{"compound": "ζ-Nb2O5", "system": "V_O⁰ defect (next to 3 Nb), 28-atom simulation cell", "method": "HSE06@PBE", "calculated maximum bandgap in the neighbourhood of the Fermi energy [eV]": 3.301, "calculated energy of the lowest unoccupied state relative to the highest occupied state [eV]": 0.813, "measured": "undoped Nb2O5 (phase not stated): band gap 3.4 eV (approximate)"}
{"compound": "MnZnOS", "space_group": "P3m1", "system": "(11-20) surface, 5.5 Å film", "method": "DFT-PBE", "mean NN distance [Å]": 2.036, "separation of the film's two opposite outermost atomic planes [Å]": 4.223, "minimum atomic pair distance r_min [Å]": 1.899}
{"compound": "TlAlF4", "space_group": "I4/mcm", "system": "S_F defect (1-fold site), site fraction 1/16", "method": "DFT-PBEsol", "lattice constant a [Å]": 5.063, "relative change in volume per atom [%]": 5.309}
{"compound": "ZrO2", "space_group": "Pca21", "system": "(1 0 0) surface, 10.5 Å thick layer", "method": "DFT-PBEsol", "valence band maximum below the vacuum level [eV]": 7.34}
{"compound": "ordered Hf0.75Zr0.25C", "space_group": "Cmmm", "system": "V_Zr⁰ defect, 32-atom supercell, referenced to the pure elements", "method": "optB88-vdW", "remark": "doubtful: it includes the strain energy of another functional's geometry", "E_f [eV]": 8.99}
{"compound": "Al4PAsSb2", "space_group": "R3m", "method": "DFT-PBE", "direction-averaged hole mass m_h (harmonic mean) [m_e]": 0.227, "Voigt–Reuss–Hill shear modulus [GPa]": 34.02, "Young's modulus (Voigt–Reuss–Hill average) [GPa]": 85.57, "C11 [GPa]": 108.4, "C12 [GPa]": 34.88}
{"compound": "ordered AlP0.6As0.4", "space_group": "R3m", "system": "(11-20) surface, 7.9 Å thick layer", "method": "DFT-PBE", "mean NN distance [Å]": 2.371, "separation of the film's two opposite outermost atomic planes [Å]": 6.628, "minimum atomic pair distance r_min [Å]": 2.334}
{"compound": "GaBSb2", "space_group": "P3m1", "system": "Si substituting for B (site 1 of 2), 1 in 18", "method": "DFT-PBEsol", "lattice constant a [Å]": 3.994, "c lattice constant [Å]": 13.34, "⟨d_NN⟩ (dopant site, 4-fold coordination) [Å]": 2.640, "relative change in volume per atom [%]": 1.214}
{"compound": "Sb2Se3", "system": "2D slab", "method": "DFT-PBEsol", "EA [eV]": 4.76}
{"compound": "Cu2O", "space_group": "Pn-3m", "system": "V_Cu⁰ defect, supercell size: 24 atoms, chemical potential limit: Cu-rich", "method": "revPBE+D3(BJ)", "remark": "doubtful: it includes the strain energy of another functional's geometry", "E_f [eV]": 0.39}
{"compound": "Hf3S5Se", "space_group": "Cm", "system": "2D slab, 1L", "method": "rVV10", "remark": "doubtful", "conduction-band effective mass [m_e]": 0.40}
{"compound": "pyrite-type RuO2", "method": "RPBE", "electronic density of states near the Fermi level (within about 0.4 eV) [states/eV per atom]": 0.492}
{"compound": "Zn3SSe2", "space_group": "Cmc21", "system": "(1 0 0) surface, 11.7 Å thick layer", "method": "DFT-r2SCAN", "valence band maximum below the vacuum level [eV]": 6.18}
{"compound": "La3YSc4O12", "space_group": "Pm", "method": "DFT (LDA)", "remark": "doubtful: it includes the strain energy of another functional's geometry", "mixing energy relative to LaScO3 and YScO3 in the Pnma structure [meV per atom]": 9.471}
{"compound": "TiNbRu2", "space_group": "Fm-3m", "system": "Mo substituting for Ti, 12.5% Mo", "method": "DFT-PBEsol", "remark": "doubtful", "electronic density of states near the Fermi level (within about 0.4 eV) [states/eV per atom]": 0.880}
{"compound": "IrPtGe2", "space_group": "Pmn21", "system": "(1 0 0) surface, 5.5 Å thick layer", "method": "DFT (LDA)", "electronic density of states near the Fermi level (within about 0.2 eV) [states/eV per atom]": 0.479}
{"compound": "MgZrO3", "space_group": "R3c", "system": "(11-20) surface, 8.0 Å thick layer", "method": "DFT-PBEsol", "valence band maximum below the vacuum level [eV]": 6.39}
{"compound": "ordered TiSi0.5Ge0.5", "space_group": "C2/m", "system": "(0 1 0) surface, 3.7 Å thick layer", "method": "DFT-PBE", "electronic density of states near the Fermi level (within about 0.2 eV) [states/eV per atom]": 1.634}
{"compound": "LiMgN", "space_group": "P42/mmc", "system": "(1 0 1) surface, 11.5 Å thick layer", "method": "DFT-PBEsol", "mean NN distance [Å]": 2.088, "separation of the film's two opposite outermost atomic planes [Å]": 10.09, "minimum atomic pair distance r_min [Å]": 2.044}
{"compound": "3R-CuInO2", "system": "V_In⁰ defect, 28-atom simulation cell", "method": "AM05", "calculated maximum bandgap in the neighbourhood of the Fermi energy [eV]": 0.882, "calculated energy of the lowest unoccupied state relative to the highest occupied state [eV]": 0.000}
{"compound": "NiPt", "space_group": "P-6m2", "method": "vdW-DF-cx", "net spin moment [μ_B/atom]": 0.51, "measured": "Ni0.5Pt0.5 (alloy, Fm-3m): saturation moment per atom 0.22 μB (average moment per atom)"}
{"compound": "Mg3RuC4", "space_group": "Immm", "system": "(1 0 0) surface, 6.8 Å thick layer", "method": "DFT-PBEsol", "E_vac − E_F [eV]": 3.63}
{"compound": "half-Heusler YPtBi", "system": "(1 1 0) surface, 11.9 Å thick layer", "method": "DFT-r2SCAN", "E_surf [J m-2]": 1.11}
{"compound": "ZnGeAs2", "space_group": "R3m", "system": "(11-20) surface, 6.0 Å thick layer", "method": "DFT-r2SCAN", "E_vac − E_F [eV]": 5.31}